With DFT-PBEsol, we obtain for Ag4HfTe3S (Cm) a bulk modulus of 47 GPa.

Calculations on Sn2Cd3ZnSr2Si2 (C2, #5) (in the unit cell of Sr2ZnCd3Ge2Si2) with r²SCAN+SOC yield a density of states within about 0.2 eV of the Fermi level of 0.182 states/eV per atom.

With PET-MAD-S 1.6 (machine-learned potential), we obtain for TiSi3C4 (P-4m2) (remark: without LO-TO splitting) a highest zone-center phonon of 879 cm⁻¹.

Calculations on ZrRu6P4 (P-6m2) with LAK yield a formation energy of -0.77 eV per atom.

With DFT-r2SCAN, we obtain for TiN a bulk modulus of 295 GPa. Experimentally, TiN (Fm-3m) has a bulk modulus of 270 GPa (polycrystal, 298 K).

Calculations on ZnAgCaSi2 (I-4m2, #119) (-1.5% isotropic strain within the (001) plane) with DFT-PBEsol yield a density of states within about 0.2 eV of the Fermi level of 0.192 states/eV per atom, an energy relative to the unstrained cell of 3.957 meV/atom and a mean in-plane stress, positive in tension of -2.309 GPa.

With DFT-PBEsol, we obtain for CuO2 (Immm, #71) (remark: doubtful) a volume of 9.8 Å³ per atom. When CuO2 (Fmmm) is measured, the volume is 18.93 Å³/atom (diffraction).

Calculations on Bi5Ti2O12 (C2/m, #12) with DFT-PBEsol (remark: without LO-TO splitting) yield a highest zone-center phonon of 630 cm⁻¹.